Simulation summary

Crystal; Space group; System; Theory; Remark; Result; experiment
trigonal BeZn2S2Se; P3m1; -; PBEsol; -; "frequency of the lowest Γ-point optical mode (negative values denote imaginary frequencies) 57.79 cm⁻¹; mean high-frequency relative permittivity 6.213; long-wavelength refractive index n∞ averaged over polarisation directions 2.493"; -
cubic NbRuSi; F-43m; -; PBEsol; doubtful; "electron-phonon interaction constant lambda 1.339; conduction-electron mean free path at 300 K 1.262 nm"; -
gallium mononitride (GaN); -; +1.5% biaxial strain in the (0001) plane; GW (G0W0 from PBE); -; computed Eg 2.9 eV; unstrained GaN (hexagonal, P63mc): band gap = 3.4 eV
trigonal ordered Ga0.5Al0.5As; P3m1; at 4 GPa; PBEsol; -; "a 3.944 Å; lattice parameter c 6.495 Å; mass density 4.680 g cm⁻³; average nearest-neighbour interatomic distance 2.419 Å; shortest Ga nearest-neighbour distance 2.424 Å; longest Ga–neighbour distance in the first coordination sphere 2.430 Å"; -
rhombohedral AlBNAs; R3m; at 4 GPa; PBEsol; -; "a 3.225 Å; lattice parameter c 16.12 Å; mass density 4.347 g cm⁻³; average nearest-neighbour interatomic distance 1.779 Å; shortest Al nearest-neighbour distance 1.939 Å; longest Al–neighbour distance in the first coordination sphere 1.939 Å"; -
RuO2; P42/mnm; +0.5% uniaxial strain along [001]; PBEsol; -; "ab-plane electron-phonon resistivity at 300 K 37.16 μΩ-cm; c-axis ρe-ph at 300 K 39.02 μΩ-cm; electron-phonon interaction constant lambda 0.824; conduction-electron mean free path at 300 K 4.462 nm"; unstrained RuO2 (P42/mnm): resistivity = 28 μΩ cm (295 K), resistivity = 36 μΩ cm (along c, 295 K, AC four-probe)
anti-La2O3-type Mg3Sb2; -; -1% uniaxial strain along [11-20]; r2SCAN; without LO-TO splitting; top zone-centre optical mode 252 cm⁻¹; -
cubic vanadium metal (V); Im-3m; -1% biaxial strain in the (001) plane; r2SCAN; -; cell volume per atom 13 Å3/atom; unstrained V (Im-3m): volume = 13.83 Å³/atom (298 K, diffraction)
gahnite (zinc aluminate); -; -; PBEsol; -; "a 8.098 Å; mass density 4.587 g cm⁻³; average nearest-neighbour interatomic distance 1.922 Å"; a = 8.089 Å (spinel, powder), density = 4.58 g/cm³ (spinel, specific gravity)
NaCl-type potassium iodide; -; -; PET-OMAD-S (machine-learned potential); -; "VRH Poisson's ratio 0.307; longitudinal acoustic velocity (polycrystalline average) 2.464 km/s; transverse elastic wave velocity in the polycrystal 1.300 km/s; Debye temperature derived from elastic moduli 123.5 K"; Poisson's ratio = 0.3, longitudinal speed of sound = 2.498 km/s (rock salt, single crystal, 300 K, Hill average of single-crystal constants, ultrasonic pulse), transverse speed of sound = 1.382 km/s (rock salt, single crystal, 295 K, Hill average of single-crystal constants, ultrasonic pulse), Debye temperature = 132 K (cubic)
AuCu3-type YIn3; Pm-3m; at 8 GPa; r2SCAN; -; ρ(300 K) 10 μΩ-cm; YIn3 (Pm-3m) at ambient pressure: resistivity = 8 μΩ cm (single crystal, 295 K, four-wire resistance)
rhombohedral MoTiN2; R3m; -; PET-MAD-S 1.6 (machine-learned potential); -; formation energy per atom -0.9 eV atom⁻¹; -
B3 beryllium selenide; -; -; TASK; -; harmonic mean of the directional hole effective masses 0.380 mₑ; -
tetragonal TaSi2C3; I-4m2; -; PET-OMAD-S (machine-learned potential); -; "elastic tensor component C44 66.07 GPa; VRH Poisson's ratio 0.326; longitudinal acoustic velocity (polycrystalline average) 6.957 km/s; transverse elastic wave velocity in the polycrystal 3.538 km/s; Debye temperature derived from elastic moduli 521.5 K"; -
brucite MgH2O2; -; -1% uniaxial strain along [11-20]; HSE06; -; computed Eg 6.4 eV; -
gold (Au); -; at 3 GPa; PET-OMAD-S (machine-learned potential); -; "longitudinal acoustic velocity (polycrystalline average) 3.227 km/s; transverse elastic wave velocity in the polycrystal 1.037 km/s; Debye temperature derived from elastic moduli 137.7 K"; Au (Fm-3m) at ambient pressure: longitudinal speed of sound = 3.24 km/s (approximate), transverse speed of sound = 1.2 km/s (polycrystal, 295 K), Debye temperature = 165 K (low-temperature value)